Calculated properties

r2SCAN+rVV10 predicts that Sb₂Te₃ [R-3m] (biaxial ε∥ = -0.5%, (0001) plane) has a mean atomic volume of 32.8 A^3/atom. When unstrained Sb2Te3 (R-3m) is measured, the volume is 31.24 Å³/atom (diffraction).
DFT (PBEsol) gives Nb₂WCN₂ [P3m1] (uniaxially strained by -0.8% along [0001]) an electronic density of states near the Fermi level (within about 0.2 eV) of 0.206 states/eV per atom.
DFT (PBEsol) predicts that AlBN₂ [P3m1] (biaxial ε∥ = -4.5%, (0001) plane) has a lowest zone-center optical phonon frequency (negative if imaginary) of 293.8 cm-1 and an average ε∞ of 5.024.
HSE06 hybrid DFT predicts that a two-dimensional (2D) nanosheet of Ge₂MoCrTe₆ (uniaxial ΔL/L0 = +0.5% along the in-plane direction orthogonal to a shortest lattice vector) has a largest atomic spin magnetic moment of 3.378 μB.
GFN1-xTB (tight binding) predicts that Al₆P₅As [P3m1] (biaxial ε∥ = -1%, (0001) plane) has an E_strained − E_unstrained of 2.049 meV atom⁻¹ and a mean in-plane stress (negative in compression) of -1.573 GPa.
DFT (PBEsol) predicts that a two-dimensional (2D) nanosheet of ScTeCl (biaxial in-plane strain ε = +2%) has an avg. NN distance rNN of 2.727 Å, a thickness excluding van der Waals radii of 3.079 Å, a shortest Te nearest-neighbour distance of 2.808 Å and a longest Te bond length in the first coordination shell of 2.808 Å.
MACE-MPA-0 (machine-learned potential) gives cubic perovskite KZnF3 [Pm-3m] (-1.6% uniaxial strain along [001]) a mean atomic volume of 14.1 A^3/atom. As measured, unstrained KZnF3 (Pm-3m) has a volume of 13.29 Å³/atom (diffraction).
DFT (PBEsol) gives Sr₂SO₅ [C2/m] a mean atomic volume of 15.3 A^3/atom.